First-principles data

Compound, Space group, System, Theory, Remark, Result, observed
triclinic HfZr2S5Te, P1, (001)-plane biaxial strain: +1%, r2SCAN+D3(BJ), -, "hole mass (harmonic mean over directions) 0.786 m_e; energy relative to the unstrained cell 2.223 meV/atom; mean in-plane stress, positive in tension 1.466 GPa", -
trigonal Hf3ZrSb2As2, P-3m1, "P-3m1 site ordering, fraction of unlike pairs = 5%", PET-MAD-S 1.6 (machine-learned potential), -, formation energy -0.97 eV/atom, -
tetragonal YScGe, I4/mmm, -, PBEsol, -, formation energy -0.79 eV/atom, -
monoclinic MoTa2Nb4, C2/m, -, r2SCAN, -, mean distance from the Mo site to its 14 nearest neighbours 3.011 Å, -
C2N4O4S3, C2/c, at 4.5 GPa, PET-OMAD-S+D3(BJ) (machine-learned potential), -, volume 12.0 Å³/atom, "C2N4O4S3 (C2/c) at ambient pressure: volume = 15.61 Å³/atom (293 K, diffraction)"
CsRbMg2Bi2, P4mm, -, mBEEF, -, mean electron effective mass 0.11 m_e, -
orthorhombic Ru2AgCu3, Amm2, under uniaxial strain of +1.5% in the [001] direction, PBEsol, -, "density of states within about 0.2 eV of the Fermi level 1.127 states/eV per atom; energy relative to the unstrained cell 1.421 meV/atom; uniaxial stress, positive in tension 2.157 GPa", -
cubic Hg3SnS4, Pm-3m, -, PBEsol, -, bulk modulus 77 GPa, -
tetragonal KHBr2, I4/mcm, -, rSCAN, -, formation energy -1.24 eV/atom, -
W4Ir2PtAg, Pmm2, -1% biaxial strain in the (001) plane, r2SCAN, -, "density of states within about 0.2 eV of the Fermi level 0.499 states/eV per atom; energy relative to the unstrained cell 6.296 meV/atom; mean in-plane stress, positive in tension -6.634 GPa", -
Sr4Au4AsPBi2, P3m1, -, PET-MAD-S 1.6 (machine-learned potential), -, elastic constant C44 24.45 GPa; Poisson's ratio (Hill average) 0.287; longitudinal speed of sound in a polycrystal 3.136 km/s; transverse speed of sound in a polycrystal 1.713 km/s; elastic Debye temperature 189.3 K, -
orthorhombic C3H20N4Se10, Fmm2, lattice parameters set to C3H20N4S10 values, HSE06+D3, doubtful, hole mass (harmonic mean over directions) 2.743 m_e, -
tetragonal MoPt3Cu2, P4/mmm, "+1% (001) biaxial strain, out-of-plane dimension fixed", r2SCAN-L, -, "density of states within about 0.2 eV of the Fermi level 0.641 states/eV per atom; energy relative to the unstrained cell 4.176 meV/atom; mean in-plane stress, positive in tension 4.515 GPa", -
tetragonal Cs3Cu2I, P4/mmm, -, MACE-MPA-0+D3(BJ) (machine-learned potential), -, shear modulus (Hill average) 6.08 GPa; Young's modulus (Hill average) 15.41 GPa; elastic constant C11 21.39 GPa; elastic constant C12 6.88 GPa; elastic constant C13 4.10 GPa; elastic constant C33 26.76 GPa, -
orthorhombic FeCoNi6, Cmcm, -, PBEsol, -, density of states within about 0.4 eV of the Fermi level 1.101 states/eV per atom; spin polarisation near the Fermi level -64.99 %; largest spin moment on one atom 2.816 μB, -
tetragonal Pt3CuNiAl3, I4mm, -, r2SCAN, -, lattice constant a 5.554 Å; lattice constant c 14.51 Å; density 11.70 g/cm³; mean distance to the nearest neighbour 2.515 Å; shortest distance from Ni to its first shell of neighbours 2.512 Å; longest distance from Ni to its first shell of neighbours 2.824 Å, -
ScGe3BiTe6, R3m, at 2 GPa, r2SCAN+rVV10, "doubtful: the average over energy may be far from the value at the Fermi level itself, and can even change the other way", density of states within about 0.4 eV of the Fermi level 0.313 states/eV per atom, -
IrAgCu2Ga4, P3m1, -, MACE-MPA-0 (machine-learned potential), -, lowest optical phonon at the zone centre (negative if imaginary) 35.28 cm⁻¹, -
orthorhombic Mg4CuO5, Immm, -, r2SCAN, -, lattice constant a 2.971 Å; lattice constant b 4.199 Å; lattice constant c 14.84 Å; density 4.319 g/cm³; mean distance to the nearest neighbour 2.089 Å, -
Na2LiVH6, Fm-3m, -, PET-OMat-S (machine-learned potential), -, shear modulus (Hill average) 23.79 GPa; Young's modulus (Hill average) 58.21 GPa; elastic constant C11 61.74 GPa; elastic constant C12 21.73 GPa; elastic constant C44 26.71 GPa; Poisson's ratio (Hill average) 0.223, -
trigonal VSnPtS6, P3m1, -, LDA, doubtful: it includes the strain energy of another functional's geometry, formation energy -0.62 eV/atom, -
2H-WTe2, P63/mmc, "+1.5% uniaxial strain along [11-20], other dimensions held", MN12-SX, -, reflectance at 589 nm 40.98 %; refractive index at 589 nm 4.393; extinction coefficient at 589 nm 0.829; refractive index at 193 nm 1.448; extinction coefficient at 193 nm 2.394, -
tetragonal V6ON5, I4/mmm, -, rMS-RPBEl, -, density of states within about 0.4 eV of the Fermi level 0.719 states/eV per atom, -
trigonal LiAcFeH6, P3m1, under uniaxial strain of -0.5% in the [0001] direction, r2SCAN+SOC, -, calculated band gap 1.08 eV, -